HSE06 gives the (100) surface of K2CdGeSe4 (I-42m) (4.0 Å film) an ionization energy of 6.05 eV.

BEEF-vdW predicts that the (110) facet of intermetallic Hf2RuRh (Fm-3m, no. 225) (9.1 Å slab) has a DOS near EF (about ±0.2 eV) of 0.577 states/eV per atom.

PBEsol predicts that intermetallic SrLa2Ag6 (P6/mmm, no. 191) has a cell volume per atom of 24.2 Å^3/atom.

WC predicts that a neutral gallium-site vacancy (site 1 of 2) in intermetallic MgPt12Ga3 (P4/mmm, no. 123) (32 atoms per supercell) has a DOS near EF (about ±0.4 eV) of 0.715 states/eV per atom.

BEEF-vdW gives a neutral arsenic antisite on the selenium site in Sc2AsSe (P4/mmm, no. 123) (32 atoms per supercell) a DOS near EF (about ±0.4 eV) of 0.402 states/eV per atom.

r2SCAN gives the (010) facet of SrRuSi2 (strontium ruthenium silicide) (P2_1/m, no. 11) (8.1 Å slab) a mean NN distance of 2.531 Å, a distance between the top and bottom atomic planes of the slab of 6.773 Å and a minimum distance between any two atoms of 2.308 Å.

LDA gives a silicon substitutional on arsenic in CaCu2As2 (calcium copper arsenide) (P-3m1, no. 164) (1-in-18 replacement) a DOS near EF (about ±0.4 eV) of 0.619 states/eV per atom.

r2SCAN+D3(BJ)-ATM predicts that BaInTaO5 (C2/c) has a cell volume per atom of 15.5 Å^3/atom.

PBEsol predicts that a chromium substitutional on silver in delafossite AgAlO2 (R-3m, no. 166) (doped with 25% chromium) has a M_tot per cell of 4.99 μ_B and a largest atomic spin magnetic moment of 3.343 μ_B.

HSE06 gives the (11-20) facet of Ba2NiP (barium nickel phosphide) (R3m, no. 160) (8.2 Å slab) a DOS near EF (about ±0.2 eV) of 0.308 states/eV per atom.

PBEsol predicts that Cu2CdSiSe2Te2 (Fmm2, no. 42) has a compression modulus of 62 GPa.

BEEF-vdW gives Cr2Ta2C3 (C2/m) (remark: doubtful: it includes the strain energy of another functional's geometry) a ΔEf of -0.40 eV/atom.

TM gives a neutral calcium-site vacancy (site 2 of 4) in intermetallic Ca6RhPt (Amm2, no. 38) (24 atoms per supercell, pure elements as reference) (remark: doubtful: it includes the strain energy of another functional's geometry) an E_f of 2.00 eV.

Measurements on undoped LiO (P63/mmc) find an optical gap of 3.0 eV (powder, 295 K, UV/Vis diffuse reflectance). vdW-DF-C09 predicts that a zinc substitutional on lithium (site 1 of 2) in hexagonal LiO (P6_3/mmc, no. 194) (1-in-36 replacement) (remark: doubtful: the moment doesn't fit the electron count, so bands are partly filled on this k-mesh) has a calculated largest energy gap near the Fermi level of 1.503 eV and a calculated occupied-unoccupied gap of 0.000 eV.

MEAM (force field) gives intermetallic MnFeCo5 (P2/m, no. 10) a cell volume per atom of 11.3 Å^3/atom.

r2SCAN gives the (11-20) facet of Fe5Si (iron silicide) (P-3m1, no. 164) (7.9 Å slab) a DOS near EF (about ±0.2 eV) of 0.652 states/eV per atom, an electron spin polarization in an energy window around EF of -40.17 % and a largest atomic spin magnetic moment of 2.804 μ_B.

PBEsol predicts that a neutral vanadium antisite on the niobium site in Ta6NbVC4 (tantalum niobium vanadium carbide) (P3m1, no. 156) (48 atoms per supercell) has a calculated occupied-unoccupied gap of 0.000 eV.

r2SCAN predicts that the (001) facet of ZrFe4Si2 (zirconium iron silicide) (P4_2/mnm, no. 136) (9.2 Å slab) has a calculated band gap Eg of 0.00 eV.

r2SCAN gives a germanium substitutional on indium (site 1 of 2) in intermetallic TaPt12In3 (P4/mmm, no. 123) (1-in-6 replacement) an a-axis lattice constant of 3.998 Å, a c of 15.93 Å, an average distance from the dopant site to its 12 nearest neighbors of 2.798 Å and a relative change in volume per atom of -0.746 %.

PBEsol gives Mn3Ir2Se8 (C2/m) (remark: not the ground state) a DOS near EF (about ±0.4 eV) of 0.446 states/eV per atom, an electron spin polarization in an energy window around EF of -3.77 % and a largest atomic spin magnetic moment of 4.205 μ_B.

PET-OMAD-S (machine-learned potential) gives an indium substitutional on lead in beta-LiPb (Pm-3m, no. 221) (1-in-16 replacement) a substitutional energy of 0.03 eV.

Experiment gives undoped Sc2O3 (cubic, Ia-3) a band gap of 6.0 eV. MGGAC predicts that an yttrium substitutional on scandium (site 2 of 2) in cubic Sc2O3 (Ia-3, no. 206) (1-in-16 replacement) has a calculated largest energy gap near the Fermi level of 4.833 eV and a calculated occupied-unoccupied gap of 4.833 eV.

DSH gives Hf2SnS2Se4 (P3m1, no. 156) a calculated largest energy gap near the Fermi level of 1.301 eV and a calculated occupied-unoccupied gap of 1.301 eV.

optB88-vdW predicts that the (100) facet of intermetallic Sr2Pd2Al (Fdd2, no. 43) (7.7 Å slab) has a work function Φ of 3.03 eV.